* CuIr(112̄0) slab (space group R3̄m), t_film = 6.7 Å: DFT (PBEsol) work function Φ 4.81 eV
* Ga2TeSe (space group P-3m1), sheet, 1 layer: PBE+D3 (remark: doubtful) EA 4.17 eV
* TaS2 (space group R-3m), sheet, 2 layers: PBE+D3(BJ) total density of states (TDOS) at EF 0.481 states/eV per atom
* CGe₃Si₄ (space group Amm2), neutral F interstitial, 32-atom simulation cell, with respect to the elemental phases: DFT (LDA) (remark: doubtful: it includes the strain energy of another functional's geometry) ΔEf -3.84 eV
* LiSi2N3 (space group Cmc21): DFT (PBEsol) formation enthalpy -1.30 eV per atom
* HfS₂Se₂Sn (space group P3m1): PBE0@PBE calculated max. energy gap near EF 2.000 eV, calculated energy gap between occupied and unoccupied states 2.000 eV
* B₂CoNi (space group C2/m), Cu dopant on a Ni site, on 1 of 6 sublattice sites: DFT (PBEsol) energy of substitution 1.24 eV
* β-bismuth monoiodide (space group C2/m), Sn dopant on a Bi site (3-fold site), on 1 of 12 sublattice sites: PBEsol+D3(BJ) (remark: doubtful: it includes the strain energy of another functional's geometry) energy of substitution 0.54 eV
* ZrO2 (space group Pnma), (010) surface, 5.1 Å film: DFT (PBEsol) average nearest-neighbor distance ⟨dNN⟩ 2.004 angstrom, film thickness (nucleus to nucleus) 4.091 angstrom, shortest nearest-neighbor distance 1.965 angstrom
* YGa2 (space group P6/mmm), (11-20) surface, 6.3 Å film: DFT (PBEsol) (remark: doubtful: it includes the strain energy of another functional's geometry) E_surf 1.40 J m-2
* α-Bi₂O₅Se, neutral Bi vacancy (site 2 of 3), 32-atom supercell: r2SCAN+D3(BJ) average nearest-neighbor outward relaxation at the defect site 0.044 angstrom, maximum displacement of a host atom from its unrelaxed position 0.846 angstrom
* Ge₂LiN₆NaSi₂ (space group Cm): PET-OMAD-S (machine-learned potential) bulk modulus B0 150 GPa
* GeO₄Sn (space group Cmmm): DFT (PBEsol) formation enthalpy -1.74 eV per atom
* NiZnAl4 (space group I422), (100) surface, 9.1 Å film: MACE-MPA-0 (machine-learned potential) E_surf 0.99 J m-2
* InN₂Sc, thin (010)-oriented layer, thickness ≈ 9 Å, Y substituted for the outermost Sc: LAK EA 1.90 eV
* Ga3PAsSb (space group P3m1): DFT (PBEsol) mean atomic volume 23.7 Å3/atom
* I₂O₆Zn (space group P3): HSE06@PBE calculated Eg 4.27 eV; vs observed: I2O6Zn (P21): band gap 3.9 eV (powder, optical absorption edge)
* Pt3TeSe5 (space group P3m1), P substituting for Se (site 3 of 5), 5% P: rev-vdW-DF2 (remark: doubtful: the average over energy may be far from the value at the Fermi level itself, and can even change the other way) electronic density of states near the Fermi level (within about 0.4 eV) 0.294 states/eV per atom
* GeSi3O8 (space group P2/m): DFT (PBE) mean atomic volume 8.5 Å3/atom
* ZrW2TiC4 (space group C2/m), (010) surface, 4.7 Å film: DFT (PBE) E_surf 2.98 J m-2
* V2CN (space group P4/mmm): PET-OMAD-S (machine-learned potential) mean atomic volume 8.6 Å3/atom
* AlBN₂ (space group Cm): DFT (PBE) mean atomic volume 9.1 Å3/atom
* C₂HfSi (space group R3m), neutral Si on the Hf site, 28-atom supercell: revTPSS calculated max. energy gap near EF 1.231 eV, calculated energy gap between occupied and unoccupied states 1.231 eV
* Hf₃O₈Si(010) slab (space group Cmmm), t_film = 9.9 Å: DFT (PBE) ionisation energy 7.08 eV